First-principles data

* hcp tantalum: GGA-PBEsol volume 18.2 Å^3/atom [experimental value: Ta (P-421m): volume = 18.34 Å³/atom (diffraction)]
* ordered HfS1.75Se0.25 (space group R3m): PET-OMAD-S (machine-learned potential) volume 22.4 Å^3/atom
* InGa2PBi2 (space group I-4m2): PET-MAD-S 1.6 (machine-learned potential) volume 29.7 Å^3/atom
* tetragonal barium titanate, +0.8% biaxial strain in the (100) plane: r²SCAN+D3(BJ) calculated Eg^dir 2.690 eV [experimental value: unstrained BaTiO3 (tetragonal, P4mm): smallest direct gap = 3.05 eV (single crystal, 298 K, from k^2 extrapolation, optical absorption edge)]
* Cd5HgS3Se3 (space group Cm): Stillinger-Weber (force field) bulk modulus B 58 GPa
* CoNiCu (space group P3m1): PET-OMat-S (machine-learned potential) GH 75.41 GPa, Young's modulus (Voigt–Reuss–Hill average) 198.1 GPa, elastic stiffness c11 311.4 GPa, elastic stiffness c12 129.2 GPa, elastic stiffness c13 98.88 GPa, elastic stiffness c33 319.2 GPa
* ordered Mg0.5Cd0.5S0.5Se0.5 (space group Pmm2): GGA-PBEsol low-frequency dielectric constant 8.4
* HfSi3O8 (space group R3m): DFT-LDA ρ 2.820 g/cm³, ⟨dNN⟩ 1.622 angstrom, lattice parameter a 5.381 angstrom, unit-cell parameter c 27.53 angstrom, Hf-site bond length averaged over the 4 nearest neighbours 1.882 angstrom
* ordered WSi0.5Ge1.5 (space group Cm): GGA-PBEsol E_f 0.30 eV atom⁻¹
* PbCaTi2O6 (space group P4/mmm), on the lattice of PbCaZr2O6: r²SCAN ⟨dNN⟩ 2.217 angstrom, Ti-site bond length averaged over the 6 nearest neighbours 2.067 angstrom
* ordered Mo0.5W0.5SSe (space group P-6m2): DFT-LDA average electron effective mass 0.49 m_0
* W3ReO12 (space group Cm), at 5 GPa: GGA-PBEsol volume 13.5 Å^3/atom
* ZrTaN2 (space group P-6m2): GGA-PBE elastic stiffness c13 149.2 GPa, elastic stiffness c33 562.2 GPa, elastic stiffness c44 131.3 GPa
* InC (space group Fm-3m): r²SCAN volume 13.8 Å^3/atom
* lanthanum tantalate (LaTaO4) (space group Pmn2_1): GGA-PBE (remark: doubtful) hole effective mass (harmonic mean over directions) 2.543 m_0
* ordered OsGe0.25Si0.75 (space group R3): GGA-PBE (remark: doubtful) average electron effective mass 1.26 m_0